Crystal; Symmetry; System; Theory; Remark; Result; measured
Li2CuSb; P63/mmc; -; PET-OMAD-S (machine-learned potential); -; lowest optical phonon at the zone centre (negative if imaginary) -104.9 cm⁻¹; -
KMgP; P4/nmm; -; LDA; -; volume 23.4 Å³/atom; -
β-cobalt aluminide; -; -1% uniaxial strain along [001]; optB86b-vdW; -; "resistivity times mean free path, ρλ (along c) 17.89 10⁻¹⁶ Ω m²; energy relative to the unstrained cell 0.910 meV/atom; uniaxial stress, positive in tension -2.488 GPa"; -
cesium auride; Pm-3m; -3.6% uniaxial strain along [001]; PBE+D3(BJ); -; electron effective mass 0.24 m_e; -
rocksalt lead(II) selenide; Fm-3m; -; GLLB-SC; -; theoretical band gap 0.81 eV; band gap 0.27 eV (halite)
CdPbSnSe3; P3m1; on the lattice of MgPbSnSe3; PBEsol; -; "mean distance to the nearest neighbour 2.895 Å; mean distance from the Cd site to its 6 nearest neighbours 2.828 Å"; -
Pt2CuAl; I-4m2; -; LDA; -; volume 13.6 Å³/atom; -
niobium subcarbide; P-3m1; -; r2SCAN; -; bulk modulus 233 GPa; -
LaMgBN; P4/nmm; -; PET-OMat-S (machine-learned potential); without LO-TO splitting; highest zone-center phonon 1083 cm-1; -
WMo2; I4/mmm; -; PBE; -; "elastic constant C13 172.0 GPa; elastic constant C33 475.8 GPa; elastic constant C44 116.2 GPa; Poisson's ratio (Hill average) 0.296; longitudinal speed of sound in a polycrystal 5.835 km/s; transverse speed of sound in a polycrystal 3.141 km/s"; -
zincblende zinc(II) selenide; F-43m; -; PBE; -; volume 23.8 Å³/atom; volume 22.76 Å³/atom (diffraction)
zincblende boron arsenide; -; +2.4% biaxial strain in the (110) plane, other dimensions held; GW (G0W0@PBE); -; theoretical smallest direct gap 3.696 eV; unstrained BAs (F-43m): smallest direct gap 4.12 eV (298 K, ellipsometry)
3C-silicon carbide; F-43m; -; PBEsol; -; formation energy -0.27 eV/atom; formation enthalpy -65.3 kJ/mol (β, cubic, 298 K)
Cr3Si-type Nb3Sb; -; at 9 GPa; PBEsol; doubtful; density of states within about 0.2 eV of the Fermi level 0.450 states/eV per atom; -
platinum monosulfide; P42/mmc; +1.5% uniaxial strain along [001]; r2SCAN; -; volume 18.7 Å³/atom; unstrained PtS (P42/mmc): volume 18.36 Å³/atom (diffraction)
HfNbN; P4/nmm; -; LDA; -; volume 13.5 Å³/atom; -
HfNbSi2; R-3m; -; PBEsol; without LO-TO splitting; highest zone-center phonon 387 cm-1; -
calcite-type scandium borate; -; -; GLLB-SC; -; theoretical smallest direct gap 7.849 eV; -
ordered BeSe0.125S0.875; F-43m; -; LDA; doubtful: it includes the strain energy of another functional's geometry; energy of mixing from BeSe and BeS in the F-43m structure 6.548 meV/atom; -
alpha-gallium; -; +1% uniaxial strain along [100], other dimensions held; r2SCAN; doubtful; energy relative to the unstrained cell 0.685 meV/atom; -
2H-Si0.5Ge0.5; -; +3.6% biaxial strain in the (0001) plane; PBE; -; "energy relative to the unstrained cell 30.67 meV/atom; mean in-plane stress, positive in tension 5.620 GPa"; -
CuAu-ordered GaP0.5As0.5; -; -3% biaxial strain in the (001) plane; GFN1-xTB (tight binding); -; volume 22.4 Å³/atom; -
Cs2AgSbCl6 double perovskite; Fm-3m; at 6 GPa; PW91; -; hole mass (harmonic mean over directions) 0.317 m_e; -
alpha-germanium monotelluride; R3m; +1.2% biaxial strain in the (0001) plane; r2SCAN; -; "lattice constant a 4.237 Å; lattice constant c 10.88 Å; density 5.897 g/cm³; mean distance to the nearest neighbour 2.833 Å; shortest distance from Te to its first shell of neighbours 2.833 Å; longest distance from Te to its first shell of neighbours 3.288 Å"; unstrained GeTe (rhombohedral, R3m): a = 4.156, c = 10.663 Å (hexagonal axes), density 6.18 g/cm³ (300 K)